First-principles data

crystal & symmetry & system & theory & calculated bandgap [eV] & measured \\
\hline
Cd$_{2}$SnS$_{3}$ & P$\bar{3}$m1, no. 164 & on the lattice of Pb2SnS3 & DFT-HSE06 & 0.94 & - \\
In$_{3}$GaAlN$_{5}$ & Cm, no. 8 & at 4 GPa & DFT-HSE06 & 1.63 & - \\
MgVSi & P4/nmm & at 4 GPa & HSE12s+SOC & 0.00 & - \\
TiMo5 & Cmmm & - & DFT-HSE06 & 0.00 & - \\
TaNb2Ti2N5 & P3m1 & on the lattice of TaNb2V2N5 & HISS & 0.00 & - \\
GaAlNAs & Cc, no. 9 & - & GW (G0W0@HSE06) & 2.29 & - \\
Cd3ZnSe4 & Amm2 & +1.2% shear strain between [010] and [100] & DFT-r2SCAN & 1.09 & - \\
Laves phase CsBi2 & Fd-3m & - & MS2 & 0.00 & band gap = 0 eV (a metal, no gap) \\
MnIn & P6/mmm & - & HSE12 & 0.00 & - \\
Cu$_{2}$As & Fm$\bar{3}$m, no. 225 & on the lattice of Rh2As & DFT-HSE06 & 0.00 & - \\
Al$_{2}$AsBi & C222, no. 21 & - & DFT-HSE06 & 1.18 & - \\
Sc$_{2}$InAl$_{2}$N$_{5}$ & R3m, no. 160 & - & DFT-HSE06 & 1.98 & - \\
TlCdFBr$_{2}$ & P2$_{1}$/m, no. 11 & - & DFT-HSE06 & 4.08 & - \\
NiS2 & P-3m1 & - & SG4 & 0.00 & NiS2 (cubic pyrite, Pa-3): band gap = 0.3 eV (300 K, optical studies) \\
La3Zn2Si & Cmmm & on the lattice of La3Zn2Ga & DFT-PBEsol & 0.00 & - \\
Mg$_{2}$GeSiP$_{4}$ & I$\bar{4}$, no. 82 & - & DSH & 2.26 & - \\
PNO2F6 & C2/m & - & r2SCAN+rVV10 & 4.20 & - \\
FeAuF$_{6}$ & R$\bar{3}$, no. 148 & -0.8% biaxial strain in the (10-10) plane & DFT-HSE06 & 2.60 & - \\
Li$_{3}$VSe$_{4}$ & P$\bar{4}$3m, no. 215 & - & DD-RSH-CAM & 3.95 & - \\
GaAlSTeSe & P1 & - & DFT-HSE06 & 2.94 & - \\
ordered Ge$_{0.5}$Si$_{0.5}$O$_{2}$ & Pmmm, no. 47 & - & DFT-HSE06 & 5.22 & - \\
MgCd3Se2Te2 & P3m1 & at 8 GPa & DFT-HSE06 & 1.62 & - \\
LaFe$_{2}$SiP & I4mm, no. 107 & - & DFT-HSE06 & 0.00 & - \\
GaP & Pa-3 & on the lattice of GaAs & HSEsol & 0.52 & unstrained GaP (phase not stated): band gap = 2.34 eV (77 K) \\
KRbAu2 & P4/mmm & - & DFT (LDA) & 0.00 & - \\
GaGeIO6 & P312 & on the lattice of GaPbIO6 & evGW0@r2SCAN & 3.74 & - \\
La$_{2}$S$_{3}$ (lanthanum(III) sulfide) & C2/m, no. 12 & - & DFT-HSE06 & 3.00 & La2S3 (phase not stated): band gap = 2.91 eV \\
Sn3Te & P4/mmm & - & DFT-HSE06 & 0.00 & - \\
Fr2AgGaF6 & #225 & (111) in-plane biaxial strain of -0.75% & HSE03 & 4.55 & - \\
SiP (silicon monophosphide) & P$\bar{3}$m1, no. 164 & +1% biaxial strain in the (0001) plane, other dimensions held & rev-vdW-DF2 & 0.25 & unstrained SiP (Cmc21): band gap = 1.71 eV \\
Hf$_{2}$PdAl$_{3}$ & R$\bar{3}$m, no. 166 & - & WC & 0.00 & - \\
LaAg$_{3}$Si & Cm, no. 8 & on the lattice of LaAg3Ga & DFT-PBEsol & 0.00 & - \\